Simulation summary

At the r²SCAN level, ZrNbN2 in P-6m2, No. 187 shows a mean density of states in a window of roughly ±0.4 eV centred on EF of 0.378 states/eV per atom. At the GGA-PBEsol level, tetragonal PbTiO3 in P4mm, No. 99 shows a calculated largest energy gap near the Fermi level of 1.650 eV and a calculated E_gap (HOMO-LUMO) of 1.650 eV. According to HSE03, the (100) surface of In3P2As in I-4m2, No. 119 (film 6.4 angstroms in thickness) has a calculated Eg^dir of 1.486 eV. At the MACE-MPA-0+D3(BJ) (machine-learned potential) level, a neutral Se-on-Sb antisite (SeSb) (6-fold site) in Sb2Se3 in Pnma, No. 62 (supercell of 40 atoms, under selenium-rich conditions) shows a ΔEf of 0.5 eV. At the rev-vdW-DF2 level, a nanosheet of Hf3ZrSe8 shows an ionization potential of 5.8 eV. At the r²SCAN level, the (11-20) surface of Rb2PdC2 in P-3m1, No. 164 (film 8.0 angstroms in thickness) shows a specific surface energy of 0.4 J m-2. According to GGA-PBE, the neutral Sn vacancy (VSn) in HfSnO4 in Cmmm, No. 65 (24-atom simulation cell, +1.6% equibiaxial strain parallel to (100), a {110} plane of the underlying tetragonal lattice) has a mean radial displacement of the defect's first coordination shell (positive outward) of 0.238 angstrom and a maximum change in position of a host atom of 0.491 angstrom. At the r²SCAN level, Rb2KFeF6 in Fm-3m shows a highest spin moment of any atom of 4.236 Bohr magnetons. According to PW91, LiAgBa2F6 in Fm-3m, No. 225 (remark: doubtful) has a hole effective mass mh* harmonically averaged over directions of 3.340 mₑ. At the GGA-PBEsol level, SnGeTe2 in P4/mmm, No. 123 shows an arithmetic mean of the Voigt and Reuss shear moduli of 37.53 GPa, an aggregate Young's modulus Y (VRH) of 90.58 GPa and a ΔH_mix relative to SnTe (Fm-3m) and GeTe (Fm-3m) of 34.77 meV per atom. According to PBE+D3(BJ), a Sn atom occupying a Sb lattice site (SnSb) in Al2PSb in P-4m2, No. 115 (1/8 substitution) (remark: doubtful) has a total magnetization of the cell of 0.218 Bohr magnetons and a highest spin moment of any atom of 0.066 Bohr magnetons. According to PW91, a Mg atom occupying an Al lattice site (MgAl) in LiAlS2 in R3m, No. 160 (1/7 substitution) (remark: doubtful: the moment doesn't fit the electron count, so bands are partly filled on this k-mesh) has a total magnetization of the cell of 0.590 Bohr magnetons and a highest spin moment of any atom of 0.109 Bohr magnetons. According to r²SCAN, a slab model of the (100) surface of Y3Au2 (film thickness ~8 Å) has a mean density of states in a window of roughly ±0.2 eV centred on EF of 1.127 states/eV per atom. According to HSE06@PBE, a nanosheet of PbSe in Cmcm, No. 63 (4 layers thick) has a conduction band minimum below the vacuum level of 3.4 eV. Measurements on PbSe (Fm-3m) find an electron affinity of 4.2 eV. At the DFT-LDA level, the (10-10) surface of NiAs-type CrTe in P63/mmc (10.5 Å film) shows a mean density of states in a window of roughly ±0.2 eV centred on EF of 0.581 states/eV per atom, a near-EF spin polarization of 32.94 % and a highest spin moment of any atom of 4.075 Bohr magnetons. According to GGA-PBE, the (001) surface of rocksalt MnO (film 6.7 angstroms in thickness) (remark: not the ground state) has a mean density of states in a window of roughly ±0.2 eV centred on EF of 0.322 states/eV per atom, a near-EF spin polarization of 14.88 % and a highest spin moment of any atom of 4.404 Bohr magnetons. At the SevenNet-l3i5 (machine-learned potential) level, a neutral S vacancy (site 5 of 5) in Zn6S5Se in P3m1 (36-atom cell, from the pure elements) shows a ΔEf of 3.9 eV. According to r²SCAN, CoPt in P2/m, No. 10 has a magnetic moment of 1.2 Bohr magnetons per atom. In the lab, CoPt (tetragonal, P4/mmm) shows a saturation moment per atom of 1.18 μB. According to DFT-LDA, Sc3In2N5 in R-3m, No. 166 has a bulk modulus B0 of 214 GPa. According to HSE06@PBE, the (111) surface of fluorite CdF2 in Fm-3m (15.8 Å film) has an ionization potential of 10.0 eV. As measured, CdF2 (Fm-3m) has an ionisation energy of 11.7 eV (photoemission threshold, Ar-sputtered and annealed surface, UPS). At the GGA-PBEsol level, the (10-10) surface of MoRe in R-3m, No. 166 (film 5.6 angstroms in thickness) shows a mean density of states in a window of roughly ±0.2 eV centred on EF of 1.279 states/eV per atom. According to r²SCAN, the (001) surface of cubic RuSe2 (film 8.9 angstroms in thickness) has an ionization potential of 5.1 eV. At the GGA-PBEsol level, a Ti atom occupying an In lattice site (TiIn) in NaInSe2 in R-3m, No. 166 (dopant: Ti, 25%) (remark: doubtful: the moment doesn't fit the electron count, so bands are partly filled on this k-mesh) shows a total magnetization of the cell of 0.725 Bohr magnetons and a highest spin moment of any atom of 0.510 Bohr magnetons. According to r²SCAN+SOC, CsRbPtCl6 in F-43m has a volume per atom of 29 Å³ per atom. According to DFT-LDA, Hf2ZrNb2S10 in P1, No. 1 has a mean density of states in a window of roughly ±0.4 eV centred on EF of 0.314 states/eV per atom. According to rigid-ion Morse (force field), hexagonal delafossite ScCuO2 has a volume per atom of 13 Å³ per atom. Experiment gives ScCuO2 (P63/mmc) a volume of 12.78 Å³/atom (11 K, diffraction). According to DFT-LDA, the (11-20) surface of ScGaN2 in P3m1, No. 156 (film 10.1 angstroms in thickness) (remark: doubtful: it includes the strain energy of another functional's geometry) has a specific surface energy of 1.6 J m-2. According to r²SCAN, InAlNSb in P3m1, No. 156 (remark: without LO-TO splitting) has a highest-frequency Γ mode without LO–TO splitting of 675 cm-1. At the PET-OMat-S (machine-learned potential) level, the (010) surface of AuCuSn2 in Imm2, No. 44 (film 5.2 angstroms in thickness) shows a specific surface energy of 0.8 J m-2. At the optB88-vdW level, the (110) surface of Ti4AgCu in P4/mmm (6.2 Å film) shows a work function φ of 4.1 eV. At the GGA-PBE level, hexagonal diamond (C) shows a unit cell dimension a of 2.511 angstrom, a lattice constant c of 4.179 angstrom, a crystal density of 3.497 g/cc, a mean nearest-neighbour (NN) spacing of 1.542 angstrom and a d_min (non-H atoms only) of 1.542 angstrom. Measurements on it find a = 2.52, c = 4.12 Å (diffraction). Measurements on C (hexagonal diamond, P63/mmc) find a density of 3.51 g/cm³ (theoretical density). At the GGA-PBE level, a N atom occupying an O lattice site (NO) (next to 2 Nb and 1 Ta) in TaNbO5 in Pmn21, No. 31 (1/20 substitution) shows an energy of substitution of 4.6 eV.